First-principles data

In3S6Sc (No. 148) by DFT-PBEsol => cell volume per atom 21.6 Å^3/atom
scheelite-type O4VY by DFT-PBEsol => cell volume per atom 11.6 Å^3/atom [measured: O4VY (I41/amd): volume 13.28 Å³/atom (diffraction)]
V2Cu (P-3m1) by PET-OMat-S (machine-learned potential) => cell volume per atom 13.0 Å^3/atom
ZrSPo (Pnma) by PET-MAD-S 1.6+D3(BJ) (machine-learned potential) => cell volume per atom 28.0 Å^3/atom
Au2GeS2Se2Sr (No. 18), ordered P21212 structure with 46% unlike-atom pairs by SevenNet-0 (machine-learned potential) (remark: doubtful: it relaxed to a cell whose proportions differ from the given one's by over 8%) => cell volume per atom 30.3 Å^3/atom
Cu2ZnSnS3Se (Cc), +3% biaxial strain in the (001) plane by PET-MAD-S 1.6 (machine-learned potential) => cell volume per atom 21.5 Å^3/atom
Mg3S2Se4Zn3 (No. 156) by DFT-HSE06 => cell volume per atom 23.5 Å^3/atom
CuPd6Sb2 (P-62m) by DFT-r2SCAN => cell volume per atom 16.2 Å^3/atom
NaHSe (P21/m) by DFT-HSE06 => cell volume per atom 19.7 Å^3/atom
Ta5Ti2 (No. 139) by MACE-MPA-0 (machine-learned potential) => cell volume per atom 17.8 Å^3/atom
B4P5Sc (No. 82) by DFT-r2SCAN => cell volume per atom 13.8 Å^3/atom
CuHfPd (No. 107) by PET-OMat-S (machine-learned potential) => cell volume per atom 16.1 Å^3/atom
Ba4Zr3Se10 (I4/mmm) by DFT-PBEsol => cell volume per atom 29.0 Å^3/atom
C4CrTiV2 (No. 160) by SevenNet-l3i5 (machine-learned potential) => cell volume per atom 9.1 Å^3/atom
GePb4Sn (No. 164) by PET-OMAD-S (machine-learned potential) => cell volume per atom 36.8 Å^3/atom
AgAl5IrY (No. 12), -1% [010] uniaxial strain by DFT-HSE06 => cell volume per atom 18.2 Å^3/atom
CPb2Si11 (No. 44) by DFT-r2SCAN => cell volume per atom 20.7 Å^3/atom
InGa6As6Sb (R3m), at 6 GPa by PET-OMat-S (machine-learned potential) => cell volume per atom 23.3 Å^3/atom
gamma-MoC (P-6m2), +1% uniaxial strain along [1-100] by SCAN => cell volume per atom 10.4 Å^3/atom
CuHf3 (No. 123) by DFT-PBEsol => cell volume per atom 18.9 Å^3/atom
gamma AlTi, +1% [001] uniaxial strain by EAM (force field) => cell volume per atom 16.8 Å^3/atom
CCo4P (No. 70) by PET-OMat-S (machine-learned potential) => cell volume per atom 10.3 Å^3/atom
Al (No. 229) by MEAM (force field) => cell volume per atom 16.8 Å^3/atom [measured: Al (Fm-3m): volume 16.60 Å³/atom (diffraction)]
Cr3Sn (No. 223) by AM05 => cell volume per atom 13.2 Å^3/atom
Ba4Hf3O10 (No. 139), -2% [001] uniaxial strain by DFT-PBEsol => cell volume per atom 14.9 Å^3/atom
CaPdSn6 (No. 123) by DFT-PBEsol => cell volume per atom 27.2 Å^3/atom
C8H18N2O4 (No. 12), at a pressure of 4 GPa by r2SCAN+D3(BJ) => cell volume per atom 6.8 Å^3/atom [measured: C8H18N2O4 (C2/m) at ambient pressure: volume 8.38 Å³/atom (298 K, diffraction)]
MnOY3 (No. 127) by PET-OMat-S (machine-learned potential) => cell volume per atom 22.2 Å^3/atom
GaPtZr (No. 189) by MACE-MPA-0 (machine-learned potential) => cell volume per atom 17.9 Å^3/atom
Br6RbV (No. 216) by rSCAN => cell volume per atom 34.9 Å^3/atom
Ca2N (No. 166) by vdW-DF3-opt2 => cell volume per atom 23.2 Å^3/atom [measured: volume 24.02 Å³/atom (298 K, diffraction)]
Cu2O2Sr (No. 141) by MACE-MPA-0 (machine-learned potential) => cell volume per atom 15.1 Å^3/atom